DFT results

Task: estimate the DFT-r2SCAN result for BeHg4S2Se3 in Imm2.
Answer: atomic volume 25.4 Å³ per atom

Task: estimate the GFN1-xTB (tight binding) result for Cl4Cu2Mg in Aem2 (at 1.5 GPa).
Answer: atomic volume 21.2 Å³ per atom

Q: What does DFT (LDA) give for B4N5Sc in Imm2?
A: The atomic volume is 7.0 Å³ per atom.

In the lab, C3H6NSb (C2/c) at ambient pressure shows a volume of 12.48 Å³/atom (173 K, diffraction).
Q: What does HSE06+D3(BJ) give for C3H6NSb in C2/c (at 2 GPa)?
A: The atomic volume is 10.2 Å³ per atom.